DFT results

We ran hybrid DFT (HSE06) on Al8CrW11O48 (P2) and found that its theoretical smallest direct gap is 4.22 eV and its theoretical fundamental gap including spin–orbit effects is 4.22 eV.
We ran r²SCAN+rVV10 on Ga17O21N3 (Cm) and found that its ρ_calc is 6.18 g/cm^3, its energy above the lowest-energy combination of other phases is 42 meV/atom and its E_coh per atom is 4.96 eV atom⁻¹.
When Dy2W3O12 (R-3c) is calculated with hybrid DFT (HSE06) (remark: 4f levels left out), the theoretical band gap is 6.17 eV.
We ran DFT (r2SCAN) on ScHf3TaC5 (R-3m) and found that its volume per atom is 12.2 Å^3/atom.
We ran revTPSS on Zr4Ru7As6 (Im-3m) and found that its theoretical band gap is 0.00 eV.
When NaLiAc2O2Te2 (P4/nmm) is calculated with r²SCAN+rVV10, the shear modulus μ is 32 GPa and the modulus of elasticity is 80 GPa.
When delta1-MoN is calculated with DFT (r2SCAN), the ρ_calc is 9.06 g/cm^3, the energy above the lowest-energy combination of other phases is 140 meV/atom, the E_coh per atom is 5.62 eV atom⁻¹ and the DOS(EF) is 0.53 per eV per atom. In experiments on MoN (hexagonal), the density is 9.2 g/cm³ (298 K).
When Co2NbGe (Fm-3m) is calculated with DFT (r2SCAN), the formation energy is -0.20 eV atom⁻¹.
We ran r²SCAN+rVV10 on Hf2NiSb2 (I-42d) and found that its ρ_calc is 10.54 g/cm^3, its energy above the lowest-energy combination of other phases is 118 meV/atom, its E_coh per atom is 5.31 eV atom⁻¹ and its DOS(EF) is 0.42 per eV per atom.
When MoO3 (P63) is calculated with DFT (r2SCAN), the volume per atom is 15.0 Å^3/atom. Measurements on MoO3 (Pnma) find a volume of 12.68 Å³/atom (diffraction).
When the (0001) surface of Tl2O (P-3m1) is calculated with r²SCAN+rVV10, the IP is 4.99 eV.
We ran r²SCAN+U on KFe5Si2O12 (C2) and found that its volume per atom is 12.9 Å^3/atom.